rigid-ion Morse (force field) run on ScZnAlO4 (space group R3m), ε_biax = +2% in the (0001) plane finished: atomic volume = 10.9 Å^3/atom
r2SCAN+rVV10 run on SrZrPd4Al4 (space group P4mm), lattice parameters set to SrZrPd4Ga4 values finished: density of states N(E) averaged over approximately EF ± 0.2 eV = 0.591 states/eV per atom
LDA run on 1T-PtTe2 (remark: without LO-TO splitting) finished: highest optical phonon frequency at Γ = 172 cm⁻¹
r2SCAN run on ZnInGaTe4 (space group C2), ε_biax = +3% in the (001) plane finished: electron effective mass = 0.13 m_e
EAM (force field) run on Co2Cu3 (space group R-3m) finished: lowest optical phonon frequency at Γ (imaginary shown as negative) = 67.07 cm⁻¹
PET-MAD-S 1.6 (machine-learned potential) run on inverse perovskite LiSrH3 (space group Pm-3m) finished: longitudinal sound speed in the polycrystalline material = 5.838 km/s, transverse elastic wave velocity in the polycrystal = 4.008 km/s, Debye temperature from elastic wave velocities = 584.5 K
WC run on zinc-blende Si0.5Sn0.5 finished: mh* (harmonic average over directions) = 0.084 m_e, Hill shear modulus = 38.26 GPa, VRH-averaged elastic modulus E = 95.21 GPa, elastic tensor component C11 = 98.65 GPa, elastic tensor component C12 = 43.75 GPa
PBE run on ZrSnSe4, sheet finished: vacuum work function = 5.88 eV
PET-OMat-S (machine-learned potential) run on Fe6Co6PtNi (space group P4mm) finished: elastic tensor component C44 = 116.4 GPa, Hill-averaged Poisson ratio = 0.339, longitudinal sound speed in the polycrystalline material = 5.194 km/s, transverse elastic wave velocity in the polycrystal = 2.563 km/s, Debye temperature from elastic wave velocities = 377.0 K
PBEsol run on GaAlNSb (space group Pmm2) finished: formation energy = -0.18 eV/atom
r2SCAN run on galena (PbS) finished: Hill shear modulus = 33.53 GPa, VRH-averaged elastic modulus E = 84.93 GPa, elastic tensor component C11 = 146.3 GPa, elastic tensor component C12 = 17.73 GPa, elastic tensor component C44 = 21.01 GPa; vs lab value: shear modulus = 31.9 GPa (galena, 298 K, isotropic average), Young's modulus = 84 GPa (cubic, polycrystal, 293 K, isotropic average from single-crystal data), C11 = 127 GPa (galena, single crystal, 298 K), C12 = 29.8 GPa (galena, single crystal, 298 K), C44 = 24.8 GPa (cubic)
PBEsol run on zinkosite (ZnSO4), under uniaxial strain of -1.6% in the [010] direction finished: ΔE vs. the undeformed cell = 1.001 meV per atom, applied uniaxial stress (σ > 0 for tension) = -1.393 GPa
PBEsol run on CdNi3O4 (space group C2/m) finished: minimum first-shell distance around Ni = 2.017 angstrom, largest Ni–ligand distance in the first coordination shell = 2.168 angstrom
PBE+U run on Eu2TmTaO6 (space group Fm-3m) (remark: 4f levels left out) finished: computed E_CBM − E_VBM over the mesh k-points only (may exceed the true Eg, taken as 0 if below 0.1 eV) = 2.25 eV
AM05 run on PbAl2ZrO6 (space group I-42m) finished: computed band gap = 1.90 eV
PBE+D3(BJ) run on Sb2S3 (space group C2/m), at 2 GPa finished: atomic volume = 22.1 Å^3/atom; vs lab value: Sb2S3 (Pnma) at ambient pressure: volume = 24.38 Å³/atom (293 K, diffraction)
RPBE run on Re2MoO9 (space group Cmmm) (remark: doubtful) finished: density of states N(E) averaged over approximately EF ± 0.4 eV = 0.302 states/eV per atom
PW91 run on La5YO9 (space group P3m1), +2.4% biaxial strain in the (0001) plane finished: computed band gap = 3.65 eV
optB88-vdW run on HfTiNbN3 (space group P3m1) finished: density of states N(E) averaged over approximately EF ± 0.2 eV = 0.410 states/eV per atom
PBE run on Sr3CdNb2O9 (space group P-3m1) finished: lowest optical phonon frequency at Γ (imaginary shown as negative) = -158.6 cm⁻¹
RPBE run on In2ZrN2S2 (space group P-6m2) finished: computed band gap = 0.00 eV
PBE run on CrNbS4, isolated sheet finished: a-axis lattice constant = 3.352 angstrom, unit cell dimension b = 5.758 angstrom, avg. NN distance rNN = 2.397 angstrom, thickness excluding van der Waals radii = 2.994 angstrom
GFN1-xTB (tight binding) run on AlB3N4 (space group Imm2) (remark: doubtful: it relaxed to a cell whose proportions differ from the given one's by over 8%) finished: computed direct gap Eg,dir = 1.391 eV
LDA run on rhombohedral FeF3 (space group R-3c) finished: maximum local spin moment = 4.111 μB; vs lab value: ordered moment = 4.45 μB (rhombohedral, for Fe, neutron diffraction)
PBEsol run on Ba2ScSbO6 (space group P4/mmm) finished: crystallographic density Dx = 6.455 g/cc, avg. NN distance rNN = 2.164 angstrom, a-axis lattice constant = 4.105 angstrom, c = 8.205 angstrom, ⟨dNN⟩ (Sc site, 6-fold coordination) = 2.092 angstrom; vs lab value: Ba2ScSbO6 (tetragonal): density = 6.54 g/cm³
MACE-MPA-0 (machine-learned potential) run on CdIn4As4Te (space group R3m) finished: elastic tensor component C44 = 14.53 GPa, Hill-averaged Poisson ratio = 0.335, longitudinal sound speed in the polycrystalline material = 3.673 km/s, transverse elastic wave velocity in the polycrystal = 1.829 km/s, Debye temperature from elastic wave velocities = 194.4 K
PBEsol run on In2GaBP4 (space group Pm) (remark: doubtful: the gap is so narrow that the bands may be inverted) finished: electron effective mass = 0.22 m_e
PBEsol run on Zn2AsI (space group P-6m2) finished: atomic volume = 21.7 Å^3/atom
PET-OMAD-S (machine-learned potential) run on MgAl2S2Se2 (space group I4_1md) finished: bulk modulus K = 73 GPa
PBE0@PBE run on alpha-CaAlF5 (space group C2/c), +1.5% shear strain between [001] and [010] finished: computed band gap = 10.17 eV
PBE+rVV10L+U run on CdMnTi2O6 (space group R-3), R-3 order with 0% unlike pairs (remark: not the ground state) finished: computed band gap = 2.41 eV
AM05 run on ordered Sn0.5Si0.25Ge0.25O2 (space group Pmmm) finished: electron effective mass = 0.18 m_e